Computed values

Within PBE+D3(BJ), InGaTe2 (P-6m2) (remark: without LO-TO splitting) is found to have a highest zone-center phonon of 271 cm-1.
Within DFT-LDA, wurtzite ZnO (+1.2% uniaxial deformation along [0001]) (remark: without LO-TO splitting) is found to have a highest zone-center phonon of 577 cm-1. Experiment gives ZnO (P63mc) a highest zone-centre phonon of 552 cm⁻¹ (the silent B1 mode, at 10 K, by inelastic neutron scattering, on a single crystal).
Within SevenNet-l3i5 (machine-learned potential), Sn2Ga2Pt3 (No. 8) (remark: without LO-TO splitting) is found to have a highest zone-center phonon of 205 cm-1.
Within DFT (PBE), zinc blende GaSb (remark: without LO-TO splitting) is found to have a highest zone-center phonon of 209 cm-1. As measured, it has a highest zone-centre phonon of 225.6 cm⁻¹ (zinc blende, Raman scattering).
Within PET-MAD-S 1.6 (machine-learned potential), SnTl4S4 (No. 215) (remark: without LO-TO splitting) is found to have a highest zone-center phonon of 328 cm-1.
Within DFT (PBEsol), wurtzite InAs (No. 186) (+2% equibiaxial strain in (0001), other strain components zero) (remark: without LO-TO splitting) is found to have a highest zone-center phonon of 197 cm-1. In experiments on InAs (P63mc), the highest zone-centre phonon is 217.2 cm⁻¹ (nanostructure, 78 K, Raman scattering).
Within MACE-MPA-0 (machine-learned potential), Zr2LaNaO6 (No. 123) (remark: without LO-TO splitting) is found to have a highest zone-center phonon of 772 cm-1.
KRbInAgCl6 (F-43m) was studied in PET-OMat-S (machine-learned potential) (remark: without LO-TO splitting), where its highest zone-center phonon equals 268 cm-1.
Within PET-OMat-S (machine-learned potential), an isolated sheet of GeSe (under an in-plane biaxial strain of +1.5%) (remark: doubtful: it relaxed to a cell whose proportions differ from the given one's by over 8%; without LO-TO splitting) is found to have a highest zone-center phonon of 239 cm-1.
Within PET-OMat-S (machine-learned potential), Al3AgSn (Cm) (remark: without LO-TO splitting) is found to have a highest zone-center phonon of 312 cm-1.
A sheet of SnPtSe4 (+0.5% biaxial strain in its plane) was studied in r2SCAN meta-GGA (remark: without LO-TO splitting), where its highest zone-center phonon equals 235 cm-1.
Within DFT-LDA, 1T-PtSe2 (remark: without LO-TO splitting) is found to have a highest zone-center phonon of 220 cm-1.
IrTa3Si4 (No. 6) was studied in MACE-MPA-0 (machine-learned potential) (remark: doubtful: it relaxed to a cell whose proportions differ from the given one's by over 8%; without LO-TO splitting), where its highest zone-center phonon equals 379 cm-1.
Ag3NiAl4 (R3) was studied in EAM (force field) (remark: without LO-TO splitting), where its highest zone-center phonon equals 288 cm-1.
Within DFT (PBEsol), an isolated sheet of WTaS4 (under an in-plane biaxial strain of +3%) (remark: without LO-TO splitting) is found to have a highest zone-center phonon of 393 cm-1.
Within MACE-MPA-0 (machine-learned potential), Mg2Zn3Se5 (R3m) (remark: without LO-TO splitting) is found to have a highest zone-center phonon of 306 cm-1.
CrMo3N4 (No. 164) was studied in MACE-MPA-0 (machine-learned potential) (remark: without LO-TO splitting), where its highest zone-center phonon equals 625 cm-1.
beta-AlNi was studied in WC (remark: without LO-TO splitting), where its highest zone-center phonon equals 300 cm-1.
Ge2Sb2STe4 (Cm) was studied in PET-OMAD-S (machine-learned potential) (remark: without LO-TO splitting), where its highest zone-center phonon equals 264 cm-1.
NiCoSiS4 (No. 8) was studied in MACE-MPA-0 (machine-learned potential) (remark: without LO-TO splitting), where its highest zone-center phonon equals 353 cm-1.
Hg5PbSeTe5 (No. 156) was studied in MACE-MPA-0 (machine-learned potential) (remark: without LO-TO splitting), where its highest zone-center phonon equals 138 cm-1.
L12 Ir3Zr was studied in DFT (PBEsol) (remark: without LO-TO splitting), where its highest zone-center phonon equals 213 cm-1.
Within rVV10, CrBr2 (No. 12) (pressurized to 1.5 GPa) (remark: not the ground state; without LO-TO splitting) is found to have a highest zone-center phonon of 259 cm-1.
Al4PAs3 (No. 8) was studied in SevenNet-0 (machine-learned potential) (remark: without LO-TO splitting), where its highest zone-center phonon equals 384 cm-1.